Computed values

Crystal	Space group	System	Method	Remark	Result	observed
L12 Ni₃Fe	-	-	DFT (PBEsol)	-	mean atomic volume 10.7 Å3/atom	volume = 11.14 Å³/atom (diffraction)
ZrMo₃Te₈	Pm	+2.4% [001] uniaxial strain	vdW-DF-C09	-	computed E_gap 0.00 eV	-
BaZrIr₆Si₄	P6/mmm	-	DFT (PBE)	-	near-Fermi-level density of states (DOS, window half-width ≈ 0.4 eV) 0.378 states/eV per atom	-
Ge4SSe3	Pm	-3% biaxial strain in the (001) plane	PBE0	-	computed smallest direct gap 1.799 eV	-
titanium digermanide	Immm	-	PET-OMat-S (machine-learned potential)	-	mean atomic volume 16.3 Å3/atom	TiGe2 (Fddd): volume = 15.97 Å³/atom (diffraction)
ScAlN₂	P3m1	-	SevenNet-0 (machine-learned potential)	without LO-TO splitting	ω_max(Γ) 683 1/cm	-
K2Ag2SeTe	P4mm	+2.4% uniaxial strain along [001]	DFT (PBE)	-	computed smallest direct gap 0.516 eV	-
Si₅Ge₄Sn	R3m	biaxially strained by +1.6% in the (0001) plane, cell otherwise fixed	DFT (PBE)	-	average distance from each atom to its closest neighbor 2.446 Å; minimum first-shell distance around Si 2.377 Å; longest center-to-vertex distance in the Si coordination polyhedron 2.480 Å	-
Pb₃Se₂Te	Immm	-1.6% [010] uniaxial strain	PET-OMat-S (machine-learned potential)	-	mean atomic volume 31.4 Å3/atom	-
TaMo	Cmmm	-	DFT (PBE)	without LO-TO splitting	ω_max(Γ) 214 1/cm	-
GeSi₂	Imm2	pressure: 2 GPa	GFN1-xTB (tight binding)	-	wavenumber of the lowest-lying optical phonon at the Brillouin zone centre (negative if imaginary) 82.59 1/cm	-
Li₂TiWF₁₂	R3̄m	biaxial ε_∥ = +3%, (0001) plane	PBE+D3(BJ)	-	mean atomic volume 16.5 Å3/atom	-
PtNi₅	Cmmm	ferromagnetically ordered	DFT (PBEsol)	-	mean atomic volume 11.4 Å3/atom	-
In₃AlSb₂As₂	C2	-	DFT (r2SCAN)	-	average Sb-site bond length (4 nearest neighbors) 2.783 Å	-
α-quartz-type FePO4	P3121	-0.5% biaxial strain in the (11-20) plane	PBE0	not the ground state	magnetic moment per atom 0.83 μ_B/atom	-
InGaN₂	P3m1	-	MACE-MPA-0 (machine-learned potential)	without LO-TO splitting	ω_max(Γ) 634 1/cm	-
WTi₂VS₈	Cmm2	-	PET-MAD-S 1.6 (machine-learned potential)	-	mean atomic volume 18.6 Å3/atom	-
In₄Ga₄SSe₇	Pm	+1.2% [010] uniaxial strain	r2SCAN+rVV10	-	computed smallest direct gap 0.825 eV	-
B1 cadmium sulfide	-	-	DFT (PBE)	-	mean atomic volume 21.0 Å3/atom	CdS (F-43m): volume = 24.81 Å³/atom (diffraction)
copper	-	-	PET-OMat-S (machine-learned potential)	-	longitudinal acoustic velocity (polycrystalline average) 4.844 km/s; transverse acoustic velocity v_T in polycrystalline form 2.334 km/s; elastic Debye temperature θ_D 343.3 K	longitudinal speed of sound = 4700 m/s (mean value), transverse speed of sound = 2325 m/s, or 2.325 km/s (fcc), Debye temperature = 343 K (compiled low-temperature limit)
Pb₃AsPO₈	R3m	pressure: 2 GPa	DFT (r2SCAN)	-	effective mass of electrons 0.60 m0	-
In₂Ga₃AlN₆	Cm	-	GFN1-xTB (tight binding)	without LO-TO splitting	ω_max(Γ) 506 1/cm	-
In₄Al₂P₅As	Pmm2	cell parameters taken from Ga₄Al₂P₅As	DFT (PBEsol)	-	average distance from each atom to its closest neighbor 2.347 Å; average In-site bond length (4 nearest neighbors) 2.422 Å	-
BaHgGeSe₄	Ama2	-	DFT (PBEsol)	-	directional harmonic mean hole mass ⟨1/m_h*⟩⁻¹ 0.742 m0	-
MgZn₃O₄	P3m1	-	DFT (r2SCAN)	without LO-TO splitting	ω_max(Γ) 605 1/cm	-
Rb2LiBiCl6	P4/mmm	-	PBE+D3(BJ)	-	computed smallest direct gap 1.421 eV	-
YbScSi₂	Amm2	biaxial ε_∥ = -0.75%, (100) plane	DFT (PBE)	-	mean atomic volume 20.3 Å3/atom	-
Sr₃WV₂O₉	P6₃/mmc	-	PBE+U	-	computed E_g sampled on the k-grid (possibly larger than the full-zone gap, set to 0 when less than 0.1 eV) 0.42 eV	-
Zr2SSe3	P3m1	-	rev-vdW-DF2	-	wavenumber of the lowest-lying optical phonon at the Brillouin zone centre (negative if imaginary) 28.25 1/cm	-
InGaAlP₃	Cm	-	SevenNet-0 (machine-learned potential)	-	E_f -0.43 eV atom⁻¹	-
YScGaN₃	P3m1	+2% [112̄0] uniaxial strain	PET-MAD-S 1.6 (machine-learned potential)	-	strain-induced change in total energy 2.485 meV/atom; uniaxial stress (+ tensile, − compressive) 3.088 GPa	-
BiSbSTe2	R3m	+2.4% biaxial strain in the (0001) plane	HSE06@PBE	-	computed smallest direct gap 0.665 eV	-